Computed values

| Formula | Space group | Case | Method | Result | experiment |
|---|---|---|---|---|---|
| Ir$_{2}$AlSi$_{2}$ | P-3m1, No. 164 | - | DFT-PBEsol | a 4.127 angstrom; cell length c 4.965 angstrom | - |
| CsNa$_{2}$BO$_{3}$ | Pmmn, No. 59 | - | DFT-PBE | a 5.856 angstrom; b lattice parameter 6.322 angstrom; cell length c 5.674 angstrom; density 3.757 g cm⁻³; mean NN distance 1.911 angstrom; smallest interatomic separation 1.392 angstrom | a = 5.797 Å (single crystal, four-circle single-crystal diffraction, on the paper's own axes) |
| ordered ZnS$_{0.5}$Se$_{0.5}$ | P6$_{3}$mc, No. 186 | P substitutional on S, 1 in 8 | DFT-PBE | a 3.944 angstrom; cell length c 13.01 angstrom; ⟨d⟩ from the doped site to its 4 NNs 2.329 angstrom; lattice volume change on a per-atom basis -0.012 % | - |
| hP12-WB$_{2}$ | P6$_{3}$/mmc, No. 194 | Cr substitutional on W, 1 in 16 | DFT-PBEsol | a 2.996 angstrom; cell length c 13.90 angstrom; ⟨d⟩ from the doped site to its 10 NNs 2.290 angstrom; lattice volume change on a per-atom basis -0.825 % | - |